At the GW (G0W0 from PBE) level, 2H-GaP shows a calculated E_gap of 2.13 eV. As measured, GaP (wurtzite, P63mc) has a band gap of 2.13 eV (nanostructure, 4 K).

At the rSCAN level, SiGe in R-3m, no. 166 shows a calculated E_gap of 0.63 eV. In the lab, Si0.5Ge0.5 (alloy, amorphous) shows an optical gap of 1.43 eV (film, hydrogenated a-Si,Ge:H, about 50 at.% Ge, magnetron sputtered, Tauc plot).

At the DFT (PBE) level, intermetallic NiZn3 in Pm-3m, no. 221 (on the lattice of NiPt3) shows a calculated E_gap of 0.00 eV.

At the DFT (r2SCAN) level, AlGa2BN4 in Pm, no. 6 shows a calculated E_gap of 3.38 eV.